| Crystal | Space group | Case | experiment | Method | Remark | Result |
|---|---|---|---|---|---|---|
| Y2RhZn | P4/mmm | +3% biaxial strain in the (001) plane, other dimensions held | - | DFT-PBE | - | average nearest-neighbor distance ⟨d$_{NN}$⟩ 3.070 Å; shortest bond length from Y to its first coordination sphere 3.043 Å; longest Y–X distance (X = first-shell neighbor) 3.692 Å |
| rhombohedral Sb₂SSeTe | No. 160 | - | - | HSE06+D3(BJ) | doubtful: the step to a band edge, which was taken from another method's bands, may not hold here | calculated E$_{gap}$ 0.31 eV |
| rock salt VC | - | - | - | DFT-PBEsol | - | incompressibility 331 GPa |
| monoclinic ordered W$_{0.5}$Mo$_{0.5}$SSe | Pm, monoclinic | -1% (001) biaxial strain | - | DFT-HSE06 | doubtful: it includes the strain energy of another functional's geometry | strain energy E$_s$ 4.604 meV/atom |
| rhombohedral ordered Cd$_{0.2}$Zn$_{0.8}$Se | R3m, rhombohedral | -1% (0001) biaxial strain | - | MACE-MPA-0 (machine-learned potential) | - | average volume per atom 24.6 Å^3/atom |
| monoclinic CsH$_2$PO$_4$ | P2$_1$, monoclinic | - | CsH2PO4 (P21/m): static permittivity 6.15 (285 K, at 9.5 GHz) | DFT-PBEsol | - | static dielectric constant κ 7.6 |
| hexagonal Pd$_6$Si$_2$Ge | P-6, hexagonal | - | - | DFT-PBEsol | - | unit-cell edge length a 6.539 Å; c lattice constant 3.442 Å; density 9.998 g cm⁻³; average nearest-neighbor distance ⟨d$_{NN}$⟩ 2.472 Å |
| Ru | Fm-3m | - | Ru (P63/mmc): longitudinal speed of sound 6530 m/s, transverse speed of sound 3668 m/s, or 3.668 km/s (polycrystal, 293 K), Debye temperature 600 K (0 K); Ru (hcp, P63/mmc): Poisson's ratio 0.25 | RPBE | - | second-order elastic constant C$_{44}$ 239.8 GPa; Poisson's ratio (Hill) 0.240; polycrystalline P-wave velocity 6.686 km s⁻¹; polycrystalline shear wave velocity 3.908 km s⁻¹; elastic Debye temperature θ$_D$ 535.0 K |
| rhombohedral PbGeAs$_2$ | R3m, rhombohedral | - | - | PBE+D3(BJ)+SOC | doubtful: it includes the strain energy of another functional's geometry | ΔE$_f$ 0.18 eV/atom |
| rhombohedral KS$_3$I | R3m, rhombohedral | - | - | MACE-MPA-0 (machine-learned potential) | without LO-TO splitting | highest phonon wavenumber at q = 0 (without LO–TO splitting) 333 1/cm |
| trigonal BaSr$_2$Ti$_3$O$_9$ | P-3m1, trigonal | +1% (0001) biaxial strain | - | rigid-ion Morse (force field) | - | average volume per atom 12.5 Å^3/atom |
| cubic AlCu | Pm-3m, cubic | - | AlCu (C2/m): volume 14.03 Å³/atom (diffraction) | DFT (LDA) | - | average volume per atom 12.5 Å^3/atom |